According to r2SCAN, KTlTe2 (space group I4/mcm) has a cell parameter a of 8.735 Å and a c of 7.508 Å. According to r2SCAN, Cd6S5Se (space group R3) has a cell parameter a of 7.262 Å and a c of 20.45 Å. At the r2SCAN level, Li replacing Mg (Li_Mg) in MgCa3Sr (space group Pm-3m) (1-in-6 replacement) shows a cell parameter a of 8.519 Å, a doped-site bond distance d_avg, averaged over the 8 nearest neighbours of 3.542 Å and a change in cell volume per atom of 0.093 %. According to r2SCAN, Zn3RuCa2 (space group R-3m) has a cell parameter a of 5.442 Å and a c of 13.06 Å. According to r2SCAN, Fe replacing Zn (Fe_Zn) (site 2 of 4) in Zn2CdO3 (space group Pm) (1-in-8 replacement) has a cell parameter a of 5.795 Å, a lattice parameter b of 3.326 Å, a c of 8.221 Å, a doped-site bond distance d_avg, averaged over the 4 nearest neighbours of 1.939 Å and a change in cell volume per atom of 0.561 %. According to r2SCAN, Zn substituting for Al (10-fold site) in NiAl2 (space group I4/mmm) (1 in 20) has a cell parameter a of 3.997 Å, a c of 11.19 Å, a doped-site bond distance d_avg, averaged over the 10 nearest neighbours of 2.682 Å and a change in cell volume per atom of -0.028 %. At the r2SCAN level, Zr substituting for V in V (space group Im-3m) (1 in 32) shows a cell parameter a of 3.005 Å, a doped-site bond distance d_avg, averaged over the 8 nearest neighbours of 2.713 Å and a change in cell volume per atom of 1.885 %. At the r2SCAN level, P replacing C (P_C) (next to 3 Ta and 3 V) in VNbTaC2 (space group R3m) (1-in-14 replacement) shows a cell parameter a of 3.126 Å, a c of 21.71 Å, a doped-site bond distance d_avg, averaged over the 6 nearest neighbours of 2.331 Å and a change in cell volume per atom of 2.454 %. According to r2SCAN, H replacing O (H_O) (6-fold site) in Cu2SrO3 (space group Cmmm) (1-in-18 replacement) has a cell parameter a of 3.959 Å, a lattice parameter b of 11.33 Å, a c of 3.527 Å, a doped-site bond distance d_avg, averaged over the 2 nearest neighbours of 1.749 Å and a change in cell volume per atom of -0.015 %. At the r2SCAN level, Li replacing Nb (Li_Nb) in NbS (niobium(II) sulfide) (space group P-3m1) (1-in-18 replacement) shows a cell parameter a of 3.309 Å, a c of 6.590 Å, a doped-site bond distance d_avg, averaged over the 6 nearest neighbours of 2.491 Å and a change in cell volume per atom of 0.286 %. According to HSE06, Au substituting for Zr in reidite (ZrSiO4) (space group I41/a) (12.5% Au) has a cell parameter a of 4.718 Å, a c of 10.64 Å, a doped-site bond distance d_avg, averaged over the 8 nearest neighbours of 2.287 Å and a change in cell volume per atom of 0.979 %. At the r2SCAN level, a freestanding sheet of Mo2S2SeTe shows a cell parameter a of 3.309 Å, a lattice parameter b of 5.705 Å and a thickness d from the bottommost to the topmost atom of 3.516 Å. At the r2SCAN level, Al replacing Cd (Al_Cd) in Zn2CdMgS4 (space group P3m1) (1-in-4 replacement) shows a cell parameter a of 3.937 Å, a c of 12.89 Å, a doped-site bond distance d_avg, averaged over the 4 nearest neighbours of 2.282 Å and a change in cell volume per atom of -0.453 %. According to r2SCAN, CoHfGe2 (space group P4/nmm) has a cell parameter a of 3.773 Å, a c of 8.773 Å, a volumetric mass density of 10.18 g/cm³, an average nearest-neighbor distance of 2.536 Å and a smallest interatomic separation of 2.342 Å. According to r2SCAN, Al3Cu4Ag (space group P3m1) has a cell parameter a of 2.752 Å and a c of 16.79 Å. At the r2SCAN level, NaSe (space group P63/mmc) shows a cell parameter a of 4.657 Å and a c of 10.76 Å. In experiments on it, a = 4.685, c = 10.53 Å (X-ray rotation and powder photographs). At the r2SCAN level, MnCrIn2O6 (space group P1) shows a cell parameter a of 5.176 Å, a lattice parameter b of 5.298 Å and a c of 5.428 Å. According to PBEsol, FeMn (space group R-3m) has a cell parameter a of 3.921 Å, a c of 4.800 Å, a volumetric mass density of 8.637 g/cm³, an average nearest-neighbor distance of 2.400 Å and a mean nearest-neighbour (NN) distance of manganese for a coordination number of 8 of 2.401 Å. According to HSE06, CrBa2O3F (space group P4/nmm) has a cell parameter a of 3.978 Å, a c of 13.76 Å, a volumetric mass density of 6.006 g/cm³, an average nearest-neighbor distance of 2.248 Å and a smallest interatomic separation of 1.879 Å. At the r2SCAN level, chalcopyrite copper aluminium ditelluride shows a cell parameter a of 6.042 Å and a c of 12.01 Å. Experimentally, CuAlTe2 (I-42d) has a = 5.976, c = 11.8 Å (chalcopyrite, 298 K). At the r2SCAN+rVV10 level, Nb replacing Mo (Nb_Mo) (site 2 of 4) in Mo4SSeTe6 (space group P1) (1-in-16 replacement) shows a cell parameter a of 3.478 Å, a lattice parameter b of 6.022 Å, a c of 14.17 Å, a doped-site bond distance d_avg, averaged over the 6 nearest neighbours of 2.653 Å and a change in cell volume per atom of 0.134 %. According to r2SCAN, Nb replacing Ti (Nb_Ti) in Mo2VTiO6 (space group R3) (1-in-4 replacement) (remark: doubtful: the cells may differ in a second way, such as a distortion that only some of them made, so their differences needn't come from the stated change) has a cell parameter a of 4.969 Å, a c of 15.05 Å, a doped-site bond distance d_avg, averaged over the 6 nearest neighbours of 2.117 Å and a change in cell volume per atom of -0.064 %. According to r2SCAN, Ge replacing Si (Ge_Si) (6-fold site) in MoTi2C2Si (space group P3m1) (1-in-8 replacement) has a cell parameter a of 3.062 Å, a c of 17.70 Å and a change in cell volume per atom of 0.339 %. According to r2SCAN, Cr2CuTe4 (space group I4_1/amd) has a cell parameter a of 7.924 Å and a c of 11.20 Å. According to r2SCAN, Tl2S2Te (space group Cmc21) has a cell parameter a of 7.451 Å, a lattice parameter b of 10.51 Å, a c of 7.543 Å, a volumetric mass density of 6.752 g/cm³, an average nearest-neighbor distance of 2.737 Å and a smallest interatomic separation of 2.433 Å. According to r2SCAN, Zr3Ir4 (space group R-3) has a cell parameter a of 12.30 Å and a c of 5.576 Å. At the r2SCAN+D3(BJ) level, Nb replacing Ta (Nb_Ta) (4-fold site) in W2Ta2S7Te (space group P1) (1-in-4 replacement) shows a cell parameter a of 3.236 Å, a lattice parameter b of 5.717 Å, a c of 13.11 Å, a doped-site bond distance d_avg, averaged over the 4 nearest neighbours of 2.433 Å and a change in cell volume per atom of 0.034 %. According to r2SCAN, Nb replacing Ta (Nb_Ta) in Mo2W4VTa (space group P-4m2) (1-in-4 replacement) has a cell parameter a of 4.462 Å, a c of 6.313 Å, a doped-site bond distance d_avg, averaged over the 8 nearest neighbours of 2.747 Å and a change in cell volume per atom of 0.002 %. According to r2SCAN, W replacing Ti (W_Ti) in InTiHf2N (space group P4/mmm) (1-in-6 replacement) has a cell parameter a of 4.521 Å, a c of 4.067 Å, a doped-site bond distance d_avg, averaged over the 2 nearest neighbours of 2.144 Å and a change in cell volume per atom of 0.032 %. According to PBEsol, InTi2S (space group R3m) has a cell parameter a of 3.339 Å, a c of 21.38 Å, a volumetric mass density of 5.853 g/cm³, an average nearest-neighbor distance of 2.485 Å and a smallest interatomic separation of 2.329 Å. At the r2SCAN level, Co2LaP2 (space group P4/nmm) shows a cell parameter a of 4.037 Å, a c of 9.241 Å, a volumetric mass density of 7.027 g/cm³, an average nearest-neighbor distance of 2.440 Å and a smallest interatomic separation of 2.252 Å. According to r2SCAN, Br replacing S (Br_S) in PtPS (space group P2_13) (1-in-16 replacement) has a cell parameter a of 5.865 Å, an average nearest-neighbor distance at the doped site of 2.318 Å and a change in cell volume per atom of 1.201 %.